r²SCAN predicts that rocksalt titanium carbide has an average volume per atom of 10.1 A^3/atom. When it is measured, the volume is 10.13 Å³/atom (diffraction). GGA-PBEsol gives cristobalite-like germanium diselenide (I-42d, #122) an average volume per atom of 26.9 A^3/atom.